Calculated properties

tetragonal YHfTaO6 [P4_2nm, tetragonal]
functional: TM
remark: doubtful: it includes the strain energy of another functional's geometry
formation energy from the elements: -3.36 eV per atom

KNaTeCl6 [P312]
functional: DFT (r2SCAN)
formation energy from the elements: -1.38 eV per atom

tetragonal ordered Mg0.5Zn0.5RhN [P4/mmm, tetragonal]
functional: SG4
formation energy from the elements: -0.01 eV per atom

CaLaCoGa [F-43m]
functional: rSCAN
remark: not the ground state; doubtful: it includes the strain energy of another functional's geometry
formation energy from the elements: -0.16 eV per atom

BaSrCa2O4 [P4/mmm]
functional: r2SCAN+D3(BJ)-ATM
formation energy from the elements: -2.95 eV per atom

HfSn3Zr4N2 [Fmmm]
functional: MS-B86bl
formation energy from the elements: -0.39 eV per atom

orthorhombic Mo2CSi [Imm2, orthorhombic]
functional: r2SCAN+rVV10+SOC
formation energy from the elements: 0.06 eV per atom

tetragonal ordered Sn0.8Ge0.2Se [I4, tetragonal]
functional: WC
remark: doubtful: it includes the strain energy of another functional's geometry
formation energy from the elements: -0.45 eV per atom

cubic TiNb2Mo [F-43m, cubic]
functional: RPA@r2SCAN
formation energy from the elements: 0.01 eV per atom

orthorhombic BaSi (barium monosilicide) [Pnma, orthorhombic]
functional: hybrid DFT (HSE06)
remark: doubtful: it includes the strain energy of another functional's geometry
formation energy from the elements: -0.47 eV per atom
experiment: BaSi (Cmcm): formation enthalpy -100 kJ/mol (give or take 0.03, by Knudsen effusion)

Ti2AlN [P63/mmc]
functional: hybrid DFT (HSE06)
remark: doubtful: it includes the strain energy of another functional's geometry
formation energy from the elements: -1.27 eV per atom

orthorhombic ZrTiHfN3 [Imm2, orthorhombic]
functional: hybrid DFT (HSE06)
formation energy from the elements: -1.78 eV per atom

orthorhombic La2CuAuZn4Ge2 [Amm2, orthorhombic]
functional: DFT (PBEsol)
formation energy from the elements: -0.54 eV per atom

Zr3S5Te [P3m1]
functional: hybrid DFT (HSE06)
remark: doubtful: it includes the strain energy of another functional's geometry
formation energy from the elements: -1.62 eV per atom

rhombohedral In3Ga2B2P7 [R3m, rhombohedral]
functional: DFT (r2SCAN)
formation energy from the elements: -0.12 eV per atom

hexagonal dichromium nitride
functional: DFT (LDA)
remark: doubtful: it includes the strain energy of another functional's geometry
formation energy from the elements: -0.83 eV per atom
experiment: formation enthalpy -30.5 kcal/mol (298 K)

TiNiSi2 [P4/nmm]
functional: PET-OMat-S (machine-learned potential)
formation energy from the elements: -0.60 eV per atom

tetragonal ZnAl2Se4 (zinc aluminum selenide) [P-42m, tetragonal]
functional: DFT (LDA)
formation energy from the elements: -0.81 eV per atom

trigonal HfZr2S6 [P-31m, trigonal]
functional: DFT (r2SCAN)
remark: doubtful: it includes the strain energy of another functional's geometry
formation energy from the elements: -1.82 eV per atom

tetragonal LaCuGa2Al4 [P4/mmm, tetragonal]
functional: optB86b-vdW
formation energy from the elements: -0.42 eV per atom

monoclinic Hg2OS [Cm, monoclinic]
functional: hybrid DFT (HSE06)
formation energy from the elements: -0.15 eV per atom

monoclinic Sn6S3SeTe2 [C2/m, monoclinic]
functional: DFT (r2SCAN)
formation energy from the elements: -0.34 eV per atom

tetragonal ScLi2Sb [P4/mmm, tetragonal]
functional: DFT (r2SCAN)
formation energy from the elements: -0.62 eV per atom

LaMoN3 [Ama2]
functional: PET-OMat-S (machine-learned potential)
formation energy from the elements: -1.00 eV per atom

tetragonal Sr2Zn2BiSbF2 [P4mm, tetragonal]
functional: PET-MAD-S 1.6 (machine-learned potential)
formation energy from the elements: -1.94 eV per atom

Au2InGaSe2Te2 [C2]
functional: PET-OMat-S (machine-learned potential)
formation energy from the elements: -0.27 eV per atom

CuAu-ordered copper indium telluride [P-4m2, tetragonal]
functional: rev-vdW-DF2
remark: doubtful: it includes the strain energy of another functional's geometry
formation energy from the elements: -0.19 eV per atom
experiment: CuInTe2 (I-42d): formation enthalpy -107.1 kJ/mol

orthorhombic PtB2 (platinum diboride) [Pmmn, orthorhombic]
functional: DFT (LDA)
formation energy from the elements: 0.13 eV per atom

tetragonal V4CoAg [P4/mmm, tetragonal]
functional: DFT (r2SCAN)
formation energy from the elements: 0.12 eV per atom

cubic Tl4SbBi3 [P-43m, cubic]
functional: hybrid DFT (HSE06)
formation energy from the elements: 0.14 eV per atom

In4SnGeS2 [I-4]
functional: WC
remark: doubtful: it includes the strain energy of another functional's geometry
formation energy from the elements: -0.19 eV per atom

monoclinic ordered WSe1.25S0.25Te0.5 [Cm, monoclinic]
functional: rVV10
formation energy from the elements: -0.37 eV per atom